Calculated properties

| Compound | Symmetry | Functional | Remark | Result | experimental value |
|---|---|---|---|---|---|
| caesium dichloroiodide (CsICl₂) | R-3m, No. 166 | PET-OMat-S (machine-learned potential) | - | E_f -1.32 eV atom⁻¹ | formation enthalpy = -511 kJ/mol (powder, reaction calorimetry with aqueous silver nitrate) |
| zinc-blende CdTe | F-43m | RPBE | - | atomic volume 37.4 Å^3/atom | volume = 34.01 Å³/atom (diffraction) |
| HfMoC2 | P-4m2 | AM05 | - | DOS near E_F (about ±0.2 eV) 0.491 states/eV per atom; average Fermi velocity 3.991 10⁵ m/s | - |
| AlB2-type vanadium diboride | - | PET-OMAD-S (machine-learned potential) | without LO-TO splitting | highest-frequency Γ mode without LO–TO splitting 930 cm^-1 | - |